InTe (indium telluride) (C2/m, No. 12)
functional: PBE+D3
remark: doubtful: it relaxed to a cell whose proportions differ from the given one's by over 8%
cell volume per atom: 33.2 Å^3/atom
experimental value: InTe (Fm-3m): volume = 29.22 Å³/atom (diffraction)

Na2SnMn3O8 (sodium tin manganese oxide) (Cmc2_1, No. 36)
functional: PBE+U
a: 5.929 Å
lattice parameter b: 11.13 Å
lattice constant c: 10.17 Å